{"formula": "intermetallic Cu7Ag", "sg": "#187", "case": "-0.75% biaxial strain in the (10-10) plane", "xc": "DFT (PBEsol)", "mean atomic volume [Å³ per atom]": 12.0}
{"formula": "intermetallic La3Cu2", "sg": "#139", "xc": "SevenNet-l3i5 (machine-learned potential)", "remark": "doubtful: it relaxed to a cell whose proportions differ from the given one's by over 8%", "mean atomic volume [Å³ per atom]": 27.2}
{"formula": "CuC2N3", "sg": "#63", "xc": "HSE06+D3", "mean atomic volume [Å³ per atom]": 14.8}
{"formula": "Mo2Ba2NO5", "sg": "#123", "xc": "HSE12s", "mean atomic volume [Å³ per atom]": 12.8}
{"formula": "PbScIO6", "sg": "#149", "xc": "DFT (r2SCAN)", "mean atomic volume [Å³ per atom]": 14.7}
{"formula": "MgHg2ZnTe4", "sg": "Pmm2", "case": "-1% uniaxial strain along [001]", "xc": "DFT (PBEsol)", "mean atomic volume [Å³ per atom]": 32.4}
{"formula": "C8H10P2", "sg": "#14", "case": "at 2 GPa", "xc": "r2SCAN+D3(BJ)-ATM", "mean atomic volume [Å³ per atom]": 9.4}
{"formula": "barium aluminum tin oxide BaAl2SnO6", "sg": "#123", "case": "at 12 GPa", "xc": "rigid-ion Morse (force field)", "mean atomic volume [Å³ per atom]": 10.2}
{"formula": "Ti3Al", "sg": "Pm-3n", "xc": "PET-OMat-S (machine-learned potential)", "mean atomic volume [Å³ per atom]": 16.8, "measured": "Ti3Al (P63/mmc): volume = 16.72 Å³/atom (300 K, diffraction)"}
{"formula": "In3Ag3Y3SrBa2", "sg": "#44", "xc": "HSE12", "mean atomic volume [Å³ per atom]": 30.1}
{"formula": "LaZr2Ge", "sg": "Cmcm", "xc": "DFT (PBEsol)", "mean atomic volume [Å³ per atom]": 24.0}
{"formula": "intermetallic Hf2Co2Pt", "sg": "#127", "xc": "PET-OMat-S (machine-learned potential)", "mean atomic volume [Å³ per atom]": 15.5}